Crystal  Space group  Functional  Formation energy [eV/atom]  experiment
A15 Cr3Ga  -  SCAN  0.01  formation enthalpy = -47.1 kJ/mol (give or take 0.019, by high-temperature direct synthesis calorimetry)
Bi3CsSe5  Pnma  r2SCANh  -0.67  -